Calculated properties

AlGaP2 [R3m], germanium incorporated on the phosphorus sublattice (next to 1 Al and 3 Ga), +4.5% (0001) biaxial strain ({111} of the parent cubic lattice), 1 out of 14 replaced by PBEsol → lattice constant a 4.031 angstrom, unit-cell parameter c 18.49 angstrom, average bond length at the dopant site (4 nearest neighbors) 2.472 angstrom, relative change in mean atomic volume -0.076 %
wurtzite InSb [P63mc], lead incorporated on the indium sublattice, doped with 25% lead by PBE → lattice constant a 4.723 angstrom, unit-cell parameter c 7.925 angstrom, average bond length at the dopant site (4 nearest neighbors) 3.030 angstrom, relative change in mean atomic volume 4.801 %
baddeleyite (ZrO2) by PBEsol → lattice constant a 5.131 angstrom, lattice parameter b 5.215 angstrom, unit-cell parameter c 5.296 angstrom [observed: a = 5.151, b = 5.212, c = 5.317 Å (high-resolution neutron powder diffraction, on the paper's own axes)]
W3Mo [P2/m] by PBEsol → lattice constant a 2.724 angstrom, lattice parameter b 4.464 angstrom, unit-cell parameter c 5.222 angstrom
Cd5Zn2SSe6 [R3m] by PBEsol → lattice constant a 4.175 angstrom, unit-cell parameter c 72.12 angstrom
GaInSe2 [P-6m2] by PBE+D3(BJ) → lattice constant a 3.901 angstrom, unit-cell parameter c 16.23 angstrom
NbTaC2 [P-6m2] by PBEsol → lattice constant a 3.025 angstrom, unit-cell parameter c 5.710 angstrom, calculated density 10.93 g/cm3, mean distance to the closest neighbouring atom 2.255 angstrom, minimum atomic pair distance r_min 2.254 angstrom
NbTaN2 [P-6m2] by PBE → lattice constant a 2.956 angstrom, unit-cell parameter c 5.783 angstrom, calculated density 11.45 g/cm3, mean distance to the closest neighbouring atom 2.235 angstrom, minimum atomic pair distance r_min 2.232 angstrom